Formula, Space group, Case, Theory, Mean atomic volume [Å³ per atom], experimental value
CrTi2V2O8, P1, -, r²SCAN+U, 10.4, -
RaSiO3, P212121, -, r2SCAN, 17.1, -
CaCl2O2, P-3m1, -, r²SCAN+rVV10, 19.0, CaCl2O2 (Ccce): volume = 10.39 Å³/atom (diffraction)
InSn3GeTe5, Cm, -, r²SCAN+rVV10, 30.1, -
MgSn2O5, C2/c, -, HSE06, 11.9, -
RhIr3O8, Cmmm, -, r2SCAN, 10.6, -
In5SbTe4, I4/mmm, -, r²SCAN+rVV10, 29.2, -
Y5Ga2Pb11, Cmmm, no spin, r2SCAN, 27.5, -